DFT results

Calculations on 2H-tungsten(IV) sulfide in P6$_{3}$/mmc ((0001) biaxial strain, ε = -1.5%) with LDA (VWN) yield a directionally averaged hole effective mass (harmonic mean) of 0.752 m₀. As measured, WS2 (single-layer 2H, P63/mmc) has a hole mass of 0.45 m_e (monolayer, doped, 85 K, ARPES).
Calculations on cubic sodium metatantalate in Pm-3m (ε_[001] = +3%, uniaxial) with SevenNet-0+D3(BJ) (machine-learned potential) (remark: without LO-TO splitting) yield an ω$_{max}$(Γ) of 573 cm⁻¹.